DFT results

Calculations on a (111) slab of Ni₃Ga (approximately 8 Å thick) with PBEsol yield a lattice constant a of 4.991 Å, a mean distance to the nearest neighbour of 2.453 Å and a height between the outermost atoms of 6.294 Å.
Calculations on a neutral Se vacancy in Zn2SeTe in P-4m2 (32-atom cell) with PBEsol yield a mean outward shift of the defect site's first shell of neighbours of 0.001 Å and a largest shift of a host atom of 0.747 Å.
With PBEsol, we obtain for a freestanding sheet of BiSb₃Se₂S₄ an electron affinity of 5.2 eV.
Calculations on 6R-calcium disilicide with PBE+D3(BJ) yield a density of states within about 0.4 eV of the Fermi level of 0.183 states/eV per atom.
With PBE+D3(BJ), we obtain for P₂SeS₂ in Cm (remark: doubtful) a density of states within about 0.4 eV of the Fermi level of 0.103 states/eV per atom.
Calculations on a Bi-for-Hf substitution (BiHf) in HfZr₂S₆ in P3̄m1 (site fraction 1/4) with LDA (remark: doubtful: it includes the strain energy of another functional's geometry) yield a substitution energy of 5.0 eV.
Calculations on a (110) slab of ScRu (approx. thickness 9 Å, Ti instead of the outermost Sc) with PBE yield a theoretical band gap of 0.0 eV.
Calculations on a neutral Ta vacancy in WTaO4 in P-421m (24-atom cell) with r²SCAN yield a density of states within about 0.4 eV of the Fermi level of 0.338 states/eV per atom.
Calculations on an Al-for-Fe substitution (Al_Fe) in VFeB₂ in Amm2 (site fraction 1/7) with PBE yield a substitution energy of 0.8 eV.
Calculations on a Si-for-In substitution (SiIn) (site 1 of 2) in In₂GaSb₃ in P3m1 (site fraction 1/8) with PET-OMat-S (machine-learned potential) yield a substitution energy of 0.9 eV.
Calculations on a Cu-for-Mg substitution (CuMg) (site 1 of 3) in MgZnO₂ in P3m1 (site fraction 1/9) with LDA yield a net spin moment of the cell of 1 μB and a largest spin moment on one atom of 0.579 μB.
With GLLB-SC, we obtain for Ba₄TeS₃ in Pm3̄m a mean electron effective mass of 0.43 m_e.
With LDA, we obtain for a freestanding sheet of ScSbSe₂S (remark: doubtful) an electron affinity of 3.8 eV.
Calculations on the (100) yttrium nickel borocarbide surface in I4/mmm (slab thickness = 5.3 Å) with PBEsol yield a work function of 4.1 eV.
With PBE, we obtain for VW in Pm3̄m a theoretical band gap of 0.0 eV.
With HSE06@PBE, we obtain for the (112̄0) In₃P₂As surface in P3m1 (slab thickness = 8.5 Å) an electron affinity of 3.9 eV.
Calculations on CdSnSiGeO₇ in P1 with PBE+D3 (remark: doubtful: it includes the strain energy of another functional's geometry) yield a formation energy of -1.9 eV/atom.
With PBE, we obtain for the (101̄0) WSiC₂ surface in P6₃mc (slab thickness = 8.1 Å) a work function of 4.3 eV.
Calculations on HfTiV2O8 in P1 with PBE (remark: doubtful: it includes the strain energy of another functional's geometry) yield a formation energy of -2.8 eV/atom.
With HSE06@PBE, we obtain for the (112̄0) SiGe surface in R3̄m (H-capped slab of thickness 3.9 Å) an ionization energy of 5.4 eV.
In experiments on SrHfO3 (Pnma), the band gap is 6.1 eV (film, spectroscopic ellipsometry). With PBEsol, we obtain for SrHfO3 in Pnma a theoretical smallest direct gap of 4.260 eV.
With MACE-MPA-0 (machine-learned potential), we obtain for the neutral O interstitial (Oᵢ) in MgCu₂ in Fd3̄m (Mg-rich limit, 24-atom supercell) a formation energy of -1.8 eV.
With r²SCAN, we obtain for the (001) pyrite-type ruthenium ditelluride surface (slab thickness = 6.4 Å) a surface energy of 0.9 J/m2.
In the lab, PbTe (Fm-3m) shows a band gap of 0.32 eV (298 K). With PBE, we obtain for rock-salt lead(II) telluride in Fm3̄m a theoretical widest gap near the Fermi level of 0.826 eV and a theoretical gap between filled and empty levels of 0.826 eV.